Calculated properties

Within r2SCAN, SrSnO3 (strontium tin oxide) (R-3c) is found to have a volume per atom of 13.3 A^3/atom. Experiment gives SrSnO3 (Pnma) a volume of 13.13 Å³/atom (diffraction).

ZrSiC2 (P6_3mc) was studied in PBEsol (remark: without LO-TO splitting), where its highest optical phonon frequency at Γ equals 823 cm⁻¹.

Within r2SCAN, Zn2STe (P3m1) ((11-20)-plane biaxial strain: +2.4%) is found to have a volume per atom of 24.7 A^3/atom.

Sr2ZnCd3Pb2Si2 (C2) was studied in PBEsol, where its softest optical mode frequency at q = 0 (negative if unstable) equals 32.96 cm⁻¹.

YWO4 (Cmmm) was studied in LAK (remark: doubtful: it includes the strain energy of another functional's geometry), where its E_f equals -2.90 eV per atom.

Within HSE06, CsGaCdBr6 (P312) is found to have an E_f of -1.21 eV per atom.

Within PBEsol, Ti3Si (I4/mmm) (cell parameters taken from Ti3Ge) is found to have a ρ0λ within the basal plane of 11.60 10⁻¹⁶ Ω m² and a bulk resistivity × MFP, c direction of 15.37 10⁻¹⁶ Ω m².

PbSi4C (Imm2) (uniaxial strain ∥ [010]: -3.6%, transverse dimensions constant) was studied in PET-OMat-S (machine-learned potential), where its strain energy Es equals 11.71 meV per atom and its uniaxial stress (tension positive) equals -5.498 GPa.